Calculated properties

| Compound | Symmetry | System | experimental value | Theory | Cell volume per atom [Å^3/atom] |
|---|---|---|---|---|---|
| rock salt RbI | - | - | volume = 49.47 Å³/atom (diffraction) | LDA | 44.8 |
| chalcopyrite CuInTe2 | - | under 3 GPa | CuInTe2 (I-42d) at ambient pressure: volume = 29.33 Å³/atom (diffraction) | PBEsol | 28.1 |
| Na8SO3 | Pm-3m | - | - | r2SCAN+rVV10 | 15.8 |
| ordered Na1.5Li1.5Sb | P-6m2 | - | - | PBEsol | 24.4 |
| Ba2BeN2 (barium beryllium nitride) | I4/mmm | - | - | r²SCAN | 20.4 |
| Pt-Ru compound PtRu2 | P-3m1 | - | - | MACE-MPA-0 (machine-learned potential) | 14.5 |
| ordered Rb0.5K0.5F | P4/mmm | - | - | PBEsol | 20.4 |
| CaF2-type PtGa2 | - | (110) in-plane biaxial strain of -3% | unstrained PtGa2 (Fm-3m): volume = 17.21 Å³/atom (diffraction) | PBE | 17.7 |
| hcp Ag | - | under 1.5 GPa | Ag (P63/mmc) at ambient pressure: volume = 17.81 Å³/atom (diffraction) | LDA | 15.8 |
| ordered PbS0.5Te0.5 | R-3m | - | - | PBEsol | 29.3 |
| Ni3Si | Pm-3m | -2.4% uniaxial strain along [110] | - | PET-OMat-S (machine-learned potential) | 10.6 |
| Li-Ga compound LiGa | Fd-3m | - | volume = 14.54 Å³/atom (diffraction) | PW91 | 15.4 |
| InSc2N3 (indium scandium nitride) | P3m1 | - | - | PBEsol | 14.6 |
| ordered ZnSe0.5Te0.5 | P-4m2 | (001) in-plane biaxial strain of -3.6% | - | PBEsol | 24.3 |
| SiSe2 | P3_221 | - | SiSe2 (Ibam): volume = 28.25 Å³/atom (diffraction) | PBEsol | 24.7 |
| AgCuI2 (silver copper iodide) | I4/mcm | - | - | LDA | 24.3 |
| α-LiAlO2 | R-3m | - | LiAlO2 (P41212): volume = 10.43 Å³/atom (345 K, diffraction) | PBE | 8.3 |
| Pt-Al compound Pt2Al3 | P-3m1 | - | - | PET-OMat-S (machine-learned potential) | 16.3 |
| Hg2ZnTe3 (mercury zinc telluride) | I-4m2 | - | - | LDA | 31.3 |
| L11 NiCu | - | - | - | PET-OMat-S (machine-learned potential) | 11.2 |
| ordered In0.5Ga0.5N | R3m | ε_[0001] = +3%, uniaxial | - | MACE-MPA-0 (machine-learned potential) | 14.1 |
| cubic CsO4Cl | - | - | volume = 21.01 Å³/atom (diffraction) | PBE | 22.2 |
| InB3N4 | P-43m | (001) in-plane biaxial strain of +1.5% | - | MACE-MPA-0 (machine-learned potential) | 8.3 |
| TaNbC (tantalum niobium carbide) | P3m1 | - | - | AM05 | 13.7 |